Computed values

Crystal & Space group & Case & Theory & Remark & Result & measured \\
\hline
Ru$_{3}$InSiGe & I4/mmm & - & DFT (LDA) & doubtful: it includes the strain energy of another functional's geometry & formation energy -0.3 eV per atom & - \\
CaPdGa$_{2}$Ge & I4mm & - & r2SCAN+rVV10 & - & calculated band gap 0.0 eV & - \\
CaHgI₂ & R3̄m, No. 166 & - & r2SCANh & - & calculated band gap 4.3 eV & - \\
Ba$_{2}$Cu$_{3}$S$_{5}$ & Cmmm & +2% biaxial strain in the (001) plane & optB86b-vdW & - & density of states within about 0.2 eV of the Fermi energy 0.362 states/eV per atom & - \\
MgRh$_{5}$ & R32 & at 3 GPa & SCAN+rVV10 & - & density of states within about 0.2 eV of the Fermi energy 1.293 states/eV per atom & - \\
ordered Si$_{0.5}$Ge$_{0.25}$Sn$_{0.25}$ & R3m & +2.4% biaxial strain in the (0001) plane, other dimensions held & GFN1-xTB (tight binding) & - & strain-induced change in total energy 12.96 meV/atom; average in-plane normal stress (+ tensile, − compressive) 3.282 GPa & - \\
LiFeF6 & R-3 & - & DFT-r2SCAN & - & lowest zone-centre optic mode frequency (negative when imaginary) 110.3 cm⁻¹ & - \\
Nb$_{2}$S$_{5}$ & C2/m & - & MACE-MPA-0 (machine-learned potential) & doubtful: it relaxed to a cell whose proportions differ from the given one's by over 8% & V/N 30 Å³/atom & - \\
La$_{2}$AgSi & Pmmm & - & MACE-MPA-0 (machine-learned potential) & doubtful: it relaxed to a cell whose proportions differ from the given one's by over 8%; without LO-TO splitting & highest phonon wavenumber at q = 0 (without LO–TO splitting) 172 cm⁻¹ & - \\
TiNbGaAl & Pmmm & +2% biaxial strain in the (100) plane & DFT-r2SCAN & - & maximum first-shell bond length around aluminum 2.918 angstrom; lattice strain Δd/d$_{0}$ of the (100) planes -2.995 % & - \\
SnGe7C2 & I-4m2 & -1% biaxial strain in the (100) plane & DFT-PBEsol & without LO-TO splitting & highest phonon wavenumber at q = 0 (without LO–TO splitting) 500 cm⁻¹ & - \\
Au2Cu & I4/mmm & - & DFT-r2SCAN & without LO-TO splitting & highest phonon wavenumber at q = 0 (without LO–TO splitting) 198 cm⁻¹ & - \\
InGa$_{2}$AlO$_{6}$ & R-3 & +0.75% biaxial strain in the (0001) plane & r2SCAN+D3(BJ)-ATM & without LO-TO splitting & highest phonon wavenumber at q = 0 (without LO–TO splitting) 693 cm⁻¹ & - \\
CsAcF$_{4}$ & P4/mmm & +3% uniaxial strain along [001] & DFT-HSE06 & - & calculated band gap 7.8 eV & - \\
CaSc2Au3 & P4/mmm & - & DFT-PBEsol & - & V/N 20 Å³/atom & - \\
ordered AlAs$_{0.2}$Sb$_{0.8}$ & R3m & +2.25% shear strain between [0001] and [11-20] & DFT-PBEsol & - & lowest zone-centre optic mode frequency (negative when imaginary) 36.63 cm⁻¹ & - \\
CGeSi$_{4}$ & P3m1 & - & DFT-PBEsol & - & bulk modulus B 98 GPa & - \\
Mg$_{5}$CdIr$_{4}$Ag$_{2}$ & I4/mmm & - & SevenNet-0 (machine-learned potential) & - & bulk modulus B 108 GPa & - \\
Ti$_{3}$O & R-3c & - & SevenNet-l3i5 (machine-learned potential) & - & formation energy -1.4 eV per atom & - \\
Cs$_{2}$PbZnF$_{6}$ & Fm-3m & on the lattice of Rb2PbZnF6 & DFT-r2SCAN & - & lowest zone-centre optic mode frequency (negative when imaginary) 78.01 cm⁻¹; mean electronic dielectric constant ε$_{∞}$ 2.782; static refractive index n(0) averaged over directions 1.668; birefringence (n$_{e}$ − n$_{o}$) 0.000 & - \\
CuAuCdGeS$_{3}$Te & P1 & at 2 GPa & DFT-HSE06 & - & V/N 23 Å³/atom & - \\
Sn$_{4}$PbGeSi$_{2}$ & Cm & - & DFT-HSE06 & - & calculated band gap 0.0 eV & - \\
TaW$_{5}$ & Cmmm & -2.4% uniaxial strain along [001] & SevenNet-l3i5 (machine-learned potential) & - & V/N 16 Å³/atom & - \\
Ni2In-type calcium hydride & P6$_{3}$/mmc & started as P63/mmc & DFT-PBEsol & - & V/N 11 Å³/atom & CaH2 (Pnma): volume 12.25 Å³/atom (150 K, diffraction) \\
Sn$_{4}$PbGeS$_{2}$Te$_{4}$ & Cm & - & DFT-PBEsol & - & mean Ge–neighbor distance (6 nearest neighbors) 2.901 angstrom; mean Pb–neighbor distance (6 nearest neighbors) 3.104 angstrom & - \\
LuWN3 & Pm & - & DFT-PBEsol & - & bulk modulus B 146 GPa & - \\
Mg$_{2}$Rh$_{3}$In & Cmmm & -1.5% uniaxial strain along [100] & DFT-HSE06 & - & density of states within about 0.2 eV of the Fermi energy 0.316 states/eV per atom; strain-induced change in total energy 2.027 meV/atom; uniaxial tensile stress (negative in compression) -2.949 GPa & - \\
Pd2Ni4ZnCd5 & I4/mmm & at 3 GPa & DFT-PBEsol & - & lowest zone-centre optic mode frequency (negative when imaginary) 78.61 cm⁻¹ & - \\
Ca$_{2}$PtZn & Amm2 & - & r2SCAN+SOC & - & density of states within about 0.2 eV of the Fermi energy 0.532 states/eV per atom; Fermi velocity averaged over the Fermi surface 4.592 10⁵ m/s & - \\
2H-SiC & P63mc & +2.4% uniaxial strain along [1-100] & SCAN+rVV10 & - & V/N 10 Å³/atom & unstrained SiC (P63mc): volume 10.34 Å³/atom (diffraction) \\
SrEuPt$_{2}$Ge$_{6}$ & Amm2 & - & PET-OMat-S (machine-learned potential) & - & V/N 21 Å³/atom & - \\
La$_{3}$H$_{2}$FCl$_{6}$ & Cm & - & HSE06+D3(BJ) & - & calculated band gap 5.6 eV & - \\